First-principles data

Measurements on GaAs (F-43m) find a volume of 22.59 Å³/atom (diffraction). We ran AM05 on wurtzite GaAs (P63mc) and found that its mean atomic volume is 23.3 Å³/atom.
When Hf3NbO8 (Pm-3m) (+1.5% biaxial strain in the (001) plane) is calculated with PET-OMat-S (machine-learned potential), the mean atomic volume is 11.1 Å³/atom.
When TlSbO$_{2}$ (P4mm) (under biaxial strain of -0.75% in the (001) plane) is calculated with PBEsol+D3(BJ), the mean atomic volume is 17.0 Å³/atom.
Experiment gives unstrained GeTe (Fm-3m) a volume of 26.81 Å³/atom (diffraction). When alpha-GeTe (under biaxial strain of -0.8% in the (11-20) plane) is calculated with PBEsol, the mean atomic volume is 25.9 Å³/atom.
We ran SevenNet-0 (machine-learned potential) on Mn$_{6}$AgZnN$_{2}$ (P4/mmm) (+1% strain applied along the [110] axis) and found that its mean atomic volume is 12.1 Å³/atom.
When HfTa$_{3}$C$_{4}$ (Pm-3m) (at p = 5 GPa) is calculated with PBE, the mean atomic volume is 11.3 Å³/atom.
Measurements on unstrained CrI2 (Cmc21) find a volume of 33.43 Å³/atom (diffraction). We ran PBE+D3(BJ) on CrI2 (P21) (+1.5% biaxial strain in the (010) plane) and found that its mean atomic volume is 31.9 Å³/atom.
When W$_{3}$TaO$_{8}$ (P2/m) is calculated with PET-OMAD-S (machine-learned potential), the mean atomic volume is 11.1 Å³/atom.